First-principles data

Measurements on CaAgP (P-62m) find a volume of 19.93 Å³/atom (diffraction). r²SCAN predicts that CaAgP [P-62m] has a mean atomic volume of 19.9 Å³ per atom. r²SCAN gives a (1 0 -1) slab of monoclinic Ca3Ge2P4 [P2_1/c] (terminated by Ge over GeP) a surface formation energy of 0.59 J/m2. HSE gives the complex formed by a hydrogen interstitial and a substitutional arsenic dopant in Ge (remark: shallow levels aren't counted) a stable charge state for all Fermi levels in the gap of 0 e. r²SCAN predicts that a (1 0 0) slab of cubic DyCu4Au [F-43m] (terminated by 2 Cu over Au) has an electron work function of 4.21 eV. r²SCAN gives a neutral vacant niobium site in trigonal ZrNb3Ga2C2 [P3m1] (site 1b at 1/3 2/3 0.5, Nb-rich) a defect formation energy of 3.53 eV. HSE gives a (0 1 0) slab of monoclinic Ca3WO6 [P2_1/c] (terminated by O over O and CaO, from the bulk band edges) an ionisation energy of 7.36 eV. r²SCAN predicts that a (1 1 0) slab of tetragonal Y2CdGe2 [P4/mbm] (terminated by Y over 2 Cd) has an electron work function of 3.41 eV. HSE gives S on O's site next to interstitial Na in α-quartz SiO2 [P3221] a binding energy (E_F at midgap, positive if bound) of -3.03 eV and a binding energy (neutral pair from neutral constituents, positive if bound) of 0.48 eV. HSE gives the complex formed by an oxygen atom occupying a nitrogen lattice site and a magnesium atom occupying a gallium lattice site in GaN a binding energy (Mg_Ga⁻ + O_N⁺ ⇌ (Mg_Ga–O_N)⁰, positive if bound) of 0.98 eV. HSE predicts that a hydrogen interstitial in ZnTe (remark: shallow levels aren't counted) has an upper limit of the stable charge-state range of 1 e and a lowest stable charge state of -1 e. r2SCAN+rVV10 with HSE06 band edges predicts that a vacant bismuth site in trigonal Bi2Ge2S5 [P-3m1] (remark: further charges may be stable; By its imaginary polar vibration the perfect crystal would distort at 0 K, and these numbers are for the undistorted form) has a (+/3−) charge transition level above the VBM of 0.02 eV and a (+/3−) charge transition level below the CBM of 0.96 eV. r²SCAN gives a (0 1 1) slab of triclinic Mn2Al13 [P-1] (terminated by Al over 2 Al) a Mn magnetic moment (topmost sites, within atomic spheres) of 2.67 μB. r2SCAN with HSE06 band edges predicts that a nitrogen atom occupying a phosphorus lattice site in monoclinic Ag3P11 [Cm] (site 2a at 0.81 0 0.04) has a (0/2−) charge transition level above the VBM of 1.39 eV and a (0/2−) charge transition level below the CBM of 0.06 eV. r2SCAN+U predicts that a (0001) slab of trigonal Sr3NiNb2O9 [P-3m1] (terminated by a half layer of Ni over SrO3) has a Ni magnetic moment (topmost sites, within atomic spheres) of 1.51 μB. HSE gives a (01-12) slab of trigonal RbK2TbV2O8 [P-3m1] (terminated by O over KO, from the bulk band edges) (remark: 4f levels left out) an ionisation energy of 7.47 eV. r2SCAN with HSE06 band edges gives a vacant calcium site in monoclinic CaS3O10 [P2_1/c] (remark: further charges may be stable) a (−/2−) charge transition level above the VBM of 2.87 eV and a (−/2−) charge transition level below the CBM of 4.41 eV. r²SCAN gives a (10-11) slab of strontium vanadate fluorapatite (Sr5V3O12F) (terminated by a half layer of O over Sr, O, a half layer of O and SrVO) an outward relaxation of surface O atoms relative to the slab center of -0.07 angstrom. HSE predicts that a molybdenum interstitial in cubic Sc2O3 (remark: further charges may be stable) has a (3+/2+) charge transition level above the VBM of 2.91 eV, a (3+/2+) charge transition level below the CBM of 2.81 eV, a (2+/+) charge transition level above the VBM of 3.04 eV, a (2+/+) charge transition level below the CBM of 2.68 eV, a (+/0) charge transition level above the VBM of 4.32 eV and a (+/0) charge transition level below the CBM of 1.40 eV. r²SCAN predicts that a (11-20) slab of hexagonal Ir6Sn5B2 [P-62m] (terminated by Sn over 2 Sn) has an electron work function of 4.54 eV. r2SCAN+rVV10 gives trigonal Zr3TeCl7 [P3m1] a Zr spin moment magnitude (with SOC) of 0.49 μB. r²SCAN gives a (1 0 0) slab of L21 Pd2MnIn (terminated by a half layer of MnIn over 2 Pd) an electron work function of 3.86 eV. r²SCAN predicts that a (10-10) slab of hexagonal Nb3AlC2 [P6_3/mmc] (terminated by 0.5 Al (out of NbAl) over Nb (out of NbC), C (out of NbC), NbAl0.5 (out of NbAl) and NbC) has a directionally averaged tensile surface stress of 1.4 N/m. r²SCAN gives a (0 0 1) slab of monoclinic Sr2NbN3 [C2/c] (terminated by N over Sr) an outward relaxation of surface N atoms relative to the slab center of -0.14 angstrom. r²SCAN predicts that the (101) surface of CaWO4 [I41/a] (ending in CaO over O, from the bulk band edges) has an electron affinity of 1.83 eV. r²SCAN predicts that the (010) surface of Ti3SiN [Cmcm] (ending in half a plane of Si over half a plane of Si and 2 Ti) has a directionally averaged tensile surface stress of 0.7 N/m. r2SCAN+rVV10 with HSE06 band edges predicts that an oxygen atom occupying a sulfur lattice site in rhombohedral MoS2 (site 3a at 0 0 0.25, in the growth that favours it most) has an E_form at the VBM (q = 0) of 0.47 eV. r2SCAN with HSE06 band edges predicts that an oxygen atom occupying a fluorine lattice site in monoclinic Y(CN2)F [P2_1/m] (remark: further charges may be stable) has a number of unpaired electrons (q = 0) of 1 and a number of unpaired electrons (q = -1) of 0.00. r²SCAN predicts that a (1 0 0) slab of monoclinic Sc3FeSi3 [C2/m] (terminated by a half layer of Sc over a half layer of Si, a half layer of Si, a half layer of ScFe, a half layer of ScFe, a half layer of Si, Si, Sc, a half layer of Si, a half layer of Sc and Sc) has an electron work function of 3.54 eV. r2SCAN+U gives a (0 1 0) slab of monoclinic Fe(TeO3)F [P2_1/c] (terminated by F (out of O2F) over a half layer of Fe, Te, O, O2F, 2 O (out of O2F) and O) a surface formation energy of 0.72 J/m2. r2SCAN with HSE06 band edges predicts that a nitrogen atom occupying a tin lattice site in tetragonal Ta2RuPtSn2 [I-42d] (in the growth that favours it most) has a formation energy with the Fermi level at midgap of 5.77 eV. r2SCAN with HSE06 band edges predicts that a vacant oxygen site in monoclinic BaTe4O9 [C2/c] (site 8f at 0.01 0.5 0.06, in the growth that favours it most) (remark: further charges may be stable) has a formation energy with the Fermi level at midgap of 1.44 eV. r2SCAN with HSE06 band edges predicts that a fluorine atom occupying an oxygen lattice site in cubic NaBa4Sb3O12 [Im-3m] (site 12e at 0.27 0 0, in the growth that favours it most) has an E_form at the VBM (q = +1) of -2.06 eV and an E_form at the VBM (q = -1) of 4.42 eV.